tetragonal Pd4ZnIn3 (P4/mmm) by r²SCAN => calculated band gap 0.0 eV
Cd3ZnTe4 (I-42m) by G0W0 with spin-orbit coupling => calculated band gap 1.8 eV
triclinic Rb16Li8Al8H47Cl (P1) by r2SCANh => calculated band gap 3.7 eV
tetragonal NaNd5Se8 (I-4) by DD-r2SCANH (remark: 4f levels left out) => calculated band gap 2.6 eV
trigonal ScSiSe3 (P-31m) by r²SCAN => calculated band gap 1.5 eV
orthorhombic Bi2TeS5 (Pmmn) by HSE => calculated band gap 0.8 eV
tetragonal CrTiTaO6 (P4_2nm) by r²SCAN => calculated band gap 1.8 eV
rhombohedral LiAu3Ga3 (R3m) by r²SCAN => calculated band gap 0.0 eV
monoclinic Li5InSe4 (P2_1/m) by r²SCAN => calculated band gap 2.4 eV
orthorhombic K2CuAs (Cmcm) by r²SCAN => calculated band gap 1.4 eV
CaZrV2O8 (I-4m2) by an optimally tuned hybrid with spin-orbit coupling => calculated band gap 4.5 eV
monoclinic BaGdCl5 (C2/c) by r2SCAN+rVV10 => calculated band gap 3.4 eV
hexagonal Y4TlInSe2 (P-6m2) by r²SCAN => calculated band gap 0.0 eV
monoclinic Pb5TeO8 (P2_1/c) by HSE => calculated band gap 3.2 eV
monoclinic Ca3V4O13 (C2/c) by r²SCAN => calculated band gap 3.5 eV
tetragonal Sr2PtTiO6 (I4/m) by HSE => calculated band gap 2.6 eV
rhombohedral Cu12VAs3S16 (R3c) by an optimally tuned hybrid with spin-orbit coupling => calculated band gap 1.6 eV
orthorhombic Sr3Pd3Sn (Cmcm) by r2SCAN+rVV10 => calculated band gap 0.0 eV
monoclinic Bi7O5F11 (C2) by HSE => calculated band gap 5.3 eV [lab value: band gap 4.05 eV (UV-vis diffuse reflectance)]
AgGaTeS (Cc) by HSEsol => calculated band gap 1.6 eV
tetragonal MnIrO4 (I4_1md) by HSE => calculated band gap 1.3 eV
cubic scandium pyrogermanate (Fd-3m) by HSE => calculated band gap 5.6 eV
tetragonal BaBe2N2 (I4/mcm) by HSE => calculated band gap 2.3 eV
cubic samarium zirconate (Fd-3m) by HSE (remark: 4f levels left out) => calculated band gap 4.8 eV
CuMgVO4 (Cmcm) by DD-r2SCANH with spin-orbit coupling => calculated band gap 2.9 eV
hexagonal Hf3Nb2As3 (P6_3/mcm) by r²SCAN => calculated band gap 0.0 eV
cubic Nb6PtCu (Pm-3) by r²SCAN => calculated band gap 0.0 eV
PbFCl-type bismuth oxybromide by HSE06+D3 => calculated band gap 3.0 eV [lab value: band gap 2.8 eV]
rhombohedral Na2SiTeO6 (R3) by HSE => calculated band gap 5.3 eV
orthorhombic Tl2SnO3 (Pnma) by HSE => calculated band gap 1.8 eV
BaZrTeO6 (P-31c) by HSE => calculated band gap 4.6 eV
monoclinic tin niobate (C2/c) by HSE => calculated band gap 2.5 eV [lab value: optical gap 2.33 eV (roughly, with about 2.45 eV in most powders from a flux, at an unstated temperature, by diffuse reflectance)]